crystal; symmetry; system; method; remark; volume per atom [A^3/atom]; measured
K2AgCoCl6; P-3m1, trigonal; -; DFT-r2SCAN; -; 26; -
Mg2Y6N; Fm-3m; -; PET-MAD-S 1.6 (machine-learned potential); -; 26; -
SiH4; C2/c; at 8 GPa; r²SCAN+D3(BJ); doubtful: two programs disagree under rev-vdW-DF2; 8; -
RhCo3O; Pm-3m, cubic; -; DFT-r2SCAN; -; 11; -
Pb2MgSnS4; Pmm2, orthorhombic; -; DFT-PBEsol; -; 23; -
SiSeS; P2/m, monoclinic; -; DFT-PBEsol; -; 18; -
3R-calcium disilicide; R-3m, rhombohedral; -; PBEsol+D3; -; 22; CaSi2 (P-3m1): volume 22.25 Å³/atom (diffraction)
potassium hexafluororhenate(IV) (K2ReF6); P-3m1, trigonal; -; DFT-r2SCAN; -; 15; volume 15.34 Å³/atom (diffraction)
Ba2Pt3CuSn4; P-4m2; at 1.5 GPa; DFT-r2SCAN; -; 24; -
Y8C2BiP3; Amm2, orthorhombic; -; r²SCAN+SOC; -; 23; -
titanium (Ti); P6/mmm, hexagonal; [0001] axis strained uniaxially by -0.5%; MEAM (force field); -; 17; unstrained Ti (P63/mmc): volume 17.66 Å³/atom (diffraction)
Cd4MgHgSe4Te2; Pmm2, orthorhombic; -; DFT (LDA); -; 29; -